C7H8Cl2O4 (C2): theory against experiment

Volume. Calculations give 10.94 Å³/atom with r2SCAN+rVV10, 11.28 Å³/atom with r2SCAN+D3(BJ)-ATM, 11.15 Å³/atom with r2SCAN+D3(BJ), 12.54 Å³/atom with MACE-MPA-0+D3(BJ) (machine-learned potential), 11.35 Å³/atom with HSE06+D3 and 11 Å³/atom with rVV10. Measurements give 11.42 Å³/atom (100 K, diffraction).